| compound | space group | case | functional | remark | result | experiment |
|---|---|---|---|---|---|---|
| Ni<sub>3</sub>Rh<sub>2</sub>CdGa<sub>4</sub>Pb | P4/nmm | - | r²SCAN | - | V/N 14.7 Å^3/atom | - |
| Nb<sub>3</sub>Cu<sub>2</sub>Tl<sub>2</sub> | P4/mmm | (001) slab, slab: large | RPBE | - | H adsorption energy (RPBE) -0.17 eV | - |
| 2-MnP<sub>4</sub> | P-1 | - | r²SCAN | - | V/N 14.5 Å^3/atom | volume 14.61 Å³/atom (diffraction) |
| Sr<sub>7</sub>Mg<sub>4</sub>Cd<sub>13</sub>As<sub>16</sub> | P3m1 | non-spin-polarized | r2SCAN+rVV10 | - | volumetric mass density 5.61 g/cm³; cohesive energy E<sub>c</sub> 2.96 eV/atom | - |
| KBaScWO<sub>6</sub> | F-43m | - | r²SCAN | - | B<sub>0</sub> 160 GPa | - |
| ErGa<sub>6</sub> | P4/nbm | - | r²SCAN | - | heat of formation -0.33 eV/atom | - |
| KBa7Bi3Te3 | R3 | neutral Te vacancy | r2SCAN+rVV10 | - | M<sub>tot</sub>(with vacancy) − M<sub>tot</sub>(pristine) 0.00 Bohr magnetons | - |
| MgTiSi<sub>2</sub>Te<sub>6</sub> | R3 | V<sub>Mg</sub>[0], Mg-rich conditions | r²SCAN | - | defect formation enthalpy ΔH<sub>f</sub> 3.43 eV | - |
| Y<sub>2</sub>Hf<sub>2</sub>O<sub>7</sub> pyrochlore | - | (331) slab | r2SCAN+rVV10 | - | γ<sub>surf</sub> 1.50 J/m2 | - |
| Ba<sub>3</sub>La<sub>2</sub>Bi<sub>3</sub> | P6<sub>3</sub>/mcm | (10-10) slab | r2SCAN+rVV10 | - | vacuum work function 3.54 eV | - |
| Ba<sub>5</sub>Sb<sub>4</sub>Te<sub>3</sub> | I4/mmm | - | r2SCAN+rVV10 | - | volumetric mass density 5.53 g/cm³; energy above the lowest-energy combination of other phases 196 meV/atom; cohesive energy E<sub>c</sub> 3.80 eV/atom; N(E<sub>F</sub>) 0.34 per eV per atom | - |
| Sr<sub>8</sub>O<sub>7</sub>(O<sub>2</sub>) | C2/c | - | r²SCAN | - | heat of formation -2.78 eV/atom | - |
| ZrAu | P4mm | - | r²SCAN | - | heat of formation -0.54 eV/atom | - |
| LiNi<sub>5</sub>Sn<sub>3</sub> | P6<sub>3</sub>22 | - | r²SCAN | the magnetic order is undecided | magnetic moment 0.02 Bohr magnetons per atom | - |
| CaAg<sub>2</sub>Sn<sub>2</sub>Cl<sub>8</sub> | Pnn2 | - | r2SCAN+rVV10 | - | theoretical band gap E<sub>g</sub> 2.78 eV | - |
| Al<sub>2</sub>TeSe<sub>2</sub> | Cc | Mg<sub>Al</sub> | r2SCAN+rVV10, against HSE06's band edges | - | Mg acceptor level above the valence band maximum 0.55 eV; trap depth of the deepest defect level, relative to the nearest band edge 0.55 eV | - |
| Ruddlesden-Popper SrLa2Al2O7 | I4/mmm | (001) surface | r²SCAN | - | γ<sub>surf</sub> 0.98 J/m2 | - |
| MoSeS | P-3m1 | - | r2SCAN+rVV10 | - | shear modulus G 29 GPa; E-modulus 74 GPa | - |
| NiMo<sub>4</sub>S<sub>8</sub> | P6<sub>3</sub>mc | - | r²SCAN | - | shear modulus G 50 GPa; E-modulus 126 GPa | - |
| KBa<sub>5</sub>Po(BO<sub>3</sub>)<sub>3</sub> | P6<sub>3</sub>mc | - | HSE | - | heat of formation -2.66 eV/atom | - |
| NbFeBeAl | F-43m | - | r²SCAN | - | V/N 12.4 Å^3/atom | - |
| YTaC<sub>2</sub> | Pnma | (101) slab | r²SCAN | - | γ<sub>surf</sub> 1.78 J/m2 | - |
| Ca<sub>5</sub>LaCu<sub>16</sub>Al<sub>7</sub> | Cm | - | r²SCAN | - | volumetric mass density 5.19 g/cm³; energy above the lowest-energy combination of other phases 62 meV/atom; cohesive energy E<sub>c</sub> 3.73 eV/atom; N(E<sub>F</sub>) 0.43 per eV per atom | - |
| Ba<sub>2</sub>SrMgTa<sub>2</sub>O<sub>9</sub> | P6<sub>3</sub>/mmc | (10-10) slab | r²SCAN | - | γ<sub>surf</sub> 1.16 J/m2 | - |